Computed values

Ni2Te3O8 (P1) by r2SCAN+U => cell volume per atom 14.6 Å^3/atom
ordered RuSn0.25Ge0.75 (R3, rhombohedral) by DFT (r2SCAN) => cell volume per atom 15.1 Å^3/atom
Ba2SiO4 (P2_13, cubic) by r2SCAN0 => cell volume per atom 18.9 Å^3/atom [measured: Ba2SiO4 (Pnma): volume = 15.84 Å³/atom (diffraction)]
HgNiMn2O6 (C2/m, monoclinic) by r2SCAN+U => cell volume per atom 12.9 Å^3/atom
Sc2Se3 (R-3m, rhombohedral) by DFT (r2SCAN) => cell volume per atom 25.0 Å^3/atom
Al5Nb3O12 (Cmcm) by r2SCAN+rVV10 => cell volume per atom 10.0 Å^3/atom
ScSiTe (P4/nmm, tetragonal) by r2SCAN+D4 => cell volume per atom 21.2 Å^3/atom
SrAlSn (P3m1, trigonal) by DFT (r2SCAN) => cell volume per atom 29.3 Å^3/atom
TaO(AsO4) (Cmc21) by DFT (r2SCAN) => cell volume per atom 15.6 Å^3/atom
CaTm5MgS8 (Immm, orthorhombic) by DFT (r2SCAN) => cell volume per atom 21.2 Å^3/atom
BaNiO2 (P4/nmm) by r2SCAN+U => cell volume per atom 14.8 Å^3/atom [measured: BaNiO2 (Cmcm): volume = 15.58 Å³/atom (diffraction)]
Ti5O9 (C2/m, monoclinic) by DFT (PBEsol) => cell volume per atom 10.8 Å^3/atom [measured: Ti5O9 (P-1): volume = 10.61 Å³/atom (diffraction)]
AlSnF5 (P2/c, monoclinic) by DFT (r2SCAN) => cell volume per atom 14.2 Å^3/atom
TiTaBi2 (P4mm, tetragonal) by r2SCAN+D4 => cell volume per atom 24.7 Å^3/atom
TmCuO2 (R-3m, rhombohedral) by r2SCAN+U => cell volume per atom 14.6 Å^3/atom
Al6WO12 (P1, triclinic) by hybrid DFT (HSE06) => cell volume per atom 9.3 Å^3/atom